First-principles data

According to LAK, Nb3CoNi2Si3 (niobium cobalt nickel silicide) (P3m1, #156) (+1% (0001) biaxial strain, out-of-plane dimension fixed) (remark: doubtful: the average over energy may be far from the value at the Fermi level itself, and can even change the other way) has a density of states within about 0.2 eV of the Fermi energy of 0.470 states/eV per atom.

At the rMS-RPBEl level, Bi3InS6 (bismuth indium sulfide) (R3m, #160) (pressurized to 1.5 GPa) shows a computed electronic band gap of 0.93 eV.

According to WC, the Nb-Mn-Fe compound NbMn2Fe (P4/mmm, #123) (same cell size and shape as NbRu2Fe) has a magnetization M of 1.20 μB/atom.

At the PBEsol level, KCdN3O6 (R3) shows a computed smallest valence-to-conduction band gap at the same k-point of 2.174 eV.

According to GFN1-xTB (tight binding), ε-Ti2N (P42/mnm) (-1.2% biaxial strain in the (100) plane) has a cell volume per atom of 12.4 Å3/atom. When unstrained Ti2N (P42/mnm) is measured, the volume is 12.37 Å³/atom (diffraction).

At the HSE06+D3(BJ) level, SnMo3S2Se6 (P3m1) (remark: doubtful: it includes the strain energy of another functional's geometry) shows a formation energy from the elements of -0.55 eV per atom.

At the mBJ level, Mg3SnSi2O8 (C2/m, #12) (biaxial ε∥ = -1%, (100) plane) shows a computed smallest valence-to-conduction band gap at the same k-point of 3.486 eV.

At the r2SCAN level, Sc4BiS3 (scandium bismuth sulfide) (Pmmm, #47) shows a formation energy from the elements of -1.68 eV per atom.

At the LDA level, Co2FeNi3 (P4/mmm) shows a cell volume per atom of 10.1 Å3/atom.

According to rVV10, C14H12Br4 (P-1, #2) has a cell volume per atom of 12.1 Å3/atom. When it is measured, the volume is 12.28 Å³/atom (100 K, diffraction).

At the HSE06 level, the Hf-Zr-Ag compound HfZrAg8 (C2/m, #12) shows a formation energy from the elements of 0.03 eV per atom.

At the HSE06 level, FeCSi (C2/m) (spins alternating (010) planes) shows a computed electronic band gap of 0.00 eV.

At the r2SCAN level, TaAlSi (tantalum aluminum silicide) (P2_1/m, #11) (biaxial ε∥ = +0.75%, (010) plane) shows a density of states within about 0.4 eV of the Fermi energy of 0.340 states/eV per atom, a strain-induced change in total energy of 1.052 meV per atom and a mean in-plane stress (negative in compression) of 1.635 GPa.

At the PET-OMat-S (machine-learned potential) level, V2PtNi3 (P4/mmm) shows a bulk modulus of 201 GPa.

According to TM, Fe2ZnSi (iron zinc silicide) (P4/mmm, #123) (+3% axial strain in the [001] direction) has a magnetization M of 0.34 μB/atom.

According to SevenNet-l3i5 (machine-learned potential), RbLi2AsCl6 (R-3, #148) has a wavenumber of the lowest-lying optical phonon at the Brillouin zone centre (negative if imaginary) of 43.19 cm⁻¹.

At the r2SCAN level, the Hf-Ti-Pt compound Hf3TiPt6 (Amm2, #38) shows a cell volume per atom of 17.1 Å3/atom.

At the rev-vdW-DF2 level, Lu2S3 (lutetium sulfide) (R-3m, #166) (same cell size and shape as Sc2S3) shows an optical absorption threshold at 10 per micron of 2.447 eV, an optical reflectivity at a wavelength of 589 nm of 29.96 %, a n(589 nm) of 3.399, an extinction coefficient k at 589 nm of 0.247, a n(193 nm) of 2.353 and an extinction coefficient k at 193 nm of 1.591.

At the r2SCAN level, CsRbNiI5 (Imm2) shows a largest local spin magnetic moment μ_spin of 0.912 μ_B.

At the LDA level, BaPtN (barium platinum nitride) (P4_2/mmc, #131) shows a formation energy from the elements of -1.02 eV per atom.

According to MS-PBEl, the Ti-Fe-Ag compound Ti8Fe3Ag (P4/mmm, #123) has a density of states within about 0.4 eV of the Fermi energy of 0.877 states/eV per atom.

According to SevenNet-l3i5 (machine-learned potential), Mn2Ni5Co (P3m1) has a bulk modulus of 285 GPa.

According to Stillinger-Weber (force field), Zn6SSe2Te3 (Pm, #6) has a wavenumber of the lowest-lying optical phonon at the Brillouin zone centre (negative if imaginary) of 62.46 cm⁻¹.

At the PBEsol level, Mo3GaC2 (molybdenum gallium carbide) (P6_3/mmc, #194) shows a density of states within about 0.4 eV of the Fermi energy of 0.658 states/eV per atom, a G_Hill of 115.2 GPa, a polycrystalline Young's modulus (Hill) of 297.6 GPa, an elastic tensor component C11 of 390.5 GPa, an elastic tensor component C12 of 170.9 GPa and an elastic tensor component C13 of 166.8 GPa.